DFT results

SnGe2N4 in Imma (+2% biaxial strain in the (001) plane, other dimensions held) was studied in PBEsol, where its harmonic average of the effective mass of holes over crystal directions equals 0.713 mₑ, its strain energy equals 12.26 meV atom⁻¹ and its mean in-plane stress (negative in compression) equals 8.470 GPa.
ZrH4 in Cmcm was studied in r²SCAN+rVV10, where its computed E_g equals 1.76 eV.
Within PBEsol, La4MnFe3Si4 in P-4m2 (+3% biaxial strain in the (110) plane) is found to have a magnetic moment per atom of 0.13 μ_B/atom.
Co5BiO12 in C2/m was studied in PBE+D3(BJ), where its mean bond length between the Bi site and its 6 nearest neighbours equals 2.148 Å.
Within PBE, Cd2AsCl in R-3m is found to have a heat of formation of -0.35 eV/atom.
Within PET-MAD-S 1.6 (machine-learned potential), TaW in Imma is found to have a volume of 16.9 Å3/atom.
ZnCr2O4 in Fd-3m (-2.4% biaxial strain in the (001) plane) was studied in r2SCAN (remark: not the ground state), where its volume equals 10.1 Å3/atom. Experimentally, unstrained ZnCr2O4 (Fd-3m) has a volume of 10.32 Å³/atom (298 K, diffraction).
Within Tersoff (force field), SiGe in P-6m2 (-0.8% biaxial strain in the (0001) plane) is found to have a volume of 21.0 Å3/atom.
TaCo in P-6m2 was studied in LDA (VWN), where its magnetic moment per atom equals 0.30 μ_B/atom.
Cs2HgS2 in Pbam (+1.2% biaxial strain in the (010) plane) was studied in PBEsol, where its electron effective mass m* equals 0.53 mₑ.
YSc2N3 in Immm (at 4 GPa) was studied in r2SCAN, where its computed minimum direct band gap equals 0.905 eV.
AuIn3 in C2/m (-1.5% biaxial strain in the (001) plane) was studied in PBEsol, where its volume equals 23.2 Å3/atom.
Within PBE, In2TeN in R-3m is found to have a volume of 21.0 Å3/atom.
HfV4Si3 in I4/mcm was studied in r2SCAN, where its heat of formation equals -0.45 eV/atom.
Within r2SCAN, bromellite (BeO) is found to have an electron effective mass m* of 0.57 mₑ.
Within LDA, SnGe2Te3 in C2/m is found to have a heat of formation of -0.11 eV/atom.
Tl2GeCl3I3 in R3m (+3% biaxial strain in the (0001) plane) was studied in optB88-vdW, where its computed E_g equals 0.00 eV.
Within PBE+D3(BJ), ZnSiN2 in R3m is found to have a second-order elastic constant C13 of 91.68 GPa, a second-order elastic constant C33 of 369.6 GPa and a second-order elastic constant C44 of 76.90 GPa.
Ru2Ni3Zn in P4/mmm was studied in LDA, where its average DOS within approximately ±0.4 eV of the Fermi level equals 1.095 states/eV per atom.
Mg3ZnO4 in C2/c was studied in MACE-MPA-0 (machine-learned potential), where its volume equals 9.8 Å3/atom.
Within AM05, CuAu-ordered Ga2PAs in P-4m2 is found to have a computed minimum direct band gap of 1.089 eV. As measured, GaP0.5As0.5 (alloy, F-43m) has a smallest direct gap of 2.04 eV (polycrystal, 1e+17 carriers per cm³, 300 K, electroreflectance).
Within SCAN, a freestanding sheet of PbSnI4 is found to have an IP of 6.33 eV.
MnCoPtNi in Pmmm (-2.25% biaxial strain in the (100) plane) was studied in PBEsol, where its cell length a equals 3.667 Å, its unit cell dimension b equals 3.535 Å, its lattice constant c equals 3.596 Å, its mass density equals 13.10 g/cm3, its average nearest-neighbor distance ⟨d_NN⟩ equals 2.521 Å and its minimum first-shell distance around Pt equals 2.521 Å.
Within PBE, a sheet of MoSSe is found to have a heat of formation of -0.79 eV/atom.